Simulation summary

optB88-vdW run on Cu9Hg2Ge (P4/mmm) finished: volume = 13.9 Å³ per atom
PBEsol run on Co2PdSi2 (P4/mbm), -2.4% biaxial strain in the (100) plane finished: volume = 11.2 Å³ per atom
MACE-MPA-0 (machine-learned potential) run on ordered Cs0.5Rb0.5CuF3 (I422, No. 97), P = 4 GPa finished: volume = 14.6 Å³ per atom
LDA run on C2ZnN2Se2 (C2/m, No. 12), P = 0.5 GPa finished: volume = 17.1 Å³ per atom
PBEsol run on gallium telluride Ga2Te3 (I4_1md, No. 109) finished: volume = 34.4 Å³ per atom
vdW-DF-C09 run on zirconium telluride ZrTe2 (R-3m, No. 166) finished: volume = 29.8 Å³ per atom
PET-MAD-S 1.6 (machine-learned potential) run on ordered Mg0.6Hg0.4Se (I-4m2, No. 119) finished: volume = 27.7 Å³ per atom
optB88-vdW run on niobium sulfide NbS (P-6m2, No. 187), under biaxial strain of +0.75% in the (0001) plane finished: volume = 16.1 Å³ per atom [experiment: unstrained NbS (P-6m2): volume = 15.55 Å³/atom (diffraction)]
HSE06 run on Ba6IrO (P-31m) finished: volume = 48.5 Å³ per atom
PBEsol run on NbCu7 (Fm-3m), +1.6% biaxial strain in the (001) plane (remark: doubtful: the cells may be in different spin or electronic states, so their differences needn't come from the stated change) finished: volume = 12.6 Å³ per atom
MACE-MPA-0+D3(BJ) (machine-learned potential) run on RhSeSO8 (Cm, No. 8) (remark: doubtful: it relaxed to a cell whose proportions differ from the given one's by over 8%) finished: volume = 15.1 Å³ per atom
rVV10 run on C6F8O4 (P-1, No. 2) finished: volume = 11.9 Å³ per atom
PBEsol run on lanthanum silver tungsten oxide LaAgW2O8 (I-4, No. 82), uniaxial strain ∥ [110]: +1.5% finished: volume = 13.7 Å³ per atom
vdW-DF-cx run on Na2ScBiSe2S2 (P2/m, No. 10) finished: volume = 23.4 Å³ per atom
PBEsol run on CoRuNi2 (Pmm2), P4mm order finished: volume = 11.1 Å³ per atom
MACE-MPA-0 (machine-learned potential) run on MnFe3Co2Ni2 intermetallic (Amm2, No. 38), P = 5 GPa finished: volume = 11.1 Å³ per atom
r²SCAN run on Pd2Cu13 intermetallic (P-1, No. 2), under biaxial strain of +3% in the (001) plane finished: volume = 12.2 Å³ per atom
r²SCAN run on zircon-type ScVO4, under biaxial strain of +1% in the (001) plane finished: volume = 12.0 Å³ per atom [experiment: unstrained ScVO4 (I41/amd): volume = 11.72 Å³/atom (diffraction)]
r²SCAN run on RaIrPtO6 (P-31m) finished: volume = 15.8 Å³ per atom
r²SCAN run on Y3ZnGa2 (I4/mmm), -1.5% biaxial strain in the (001) plane finished: volume = 22.3 Å³ per atom
PBEsol run on ZrTaCoNi3 (R3m) finished: volume = 12.9 Å³ per atom
rVV10 run on C3H9In (P4_2/n, No. 86), P = 1.5 GPa finished: volume = 8.9 Å³ per atom [experiment: C3H9In (P42/n) at ambient pressure: volume = 10.27 Å³/atom (100 K, diffraction)]
MACE-MPA-0+D3(BJ) (machine-learned potential) run on C24H18NPS (P-1, No. 2), P = 2 GPa finished: volume = 9.5 Å³ per atom [experiment: C24H18NPS (P-1) at ambient pressure: volume = 10.67 Å³/atom (293 K, diffraction)]
r2SCAN+D3(BJ) run on SnSSe (P2, No. 3) finished: volume = 28.3 Å³ per atom
PBEsol run on Ti3Co3Ge2Si (P-62m), -3% uniaxial strain along [11-20] finished: volume = 12.9 Å³ per atom
PET-OMat-S (machine-learned potential) run on Nb2Ni (I4/mcm) finished: volume = 15.8 Å³ per atom
CHGNet 0.3.0+D3(BJ) (machine-learned potential) run on bismuthinite (Bi2S3), uniaxial strain ∥ [001]: -3% finished: volume = 23.0 Å³ per atom [experiment: unstrained Bi2S3 (Pnma): volume = 25.35 Å³/atom (diffraction)]
HSE06 run on strontium scandium oxide Sr2Sc2O5 (P4/mmm, No. 123), uniaxial strain ∥ [100]: -1% finished: volume = 14.5 Å³ per atom
PBEsol run on HgCu7 intermetallic (Fm-3m, No. 225) finished: volume = 12.6 Å³ per atom
SCAN+rVV10 run on francium cesium platinum hydride FrCsPtH2 (P4/mmm, No. 123) finished: volume = 25.8 Å³ per atom
PBEsol run on Co2NiAg3 intermetallic (P3m1, No. 156), under biaxial strain of +2% in the (0001) plane finished: volume = 14.0 Å³ per atom
r²SCAN run on Cs2K2CdAsP (R-3m), R-3m order with 100% unlike pairs finished: volume = 42.4 Å³ per atom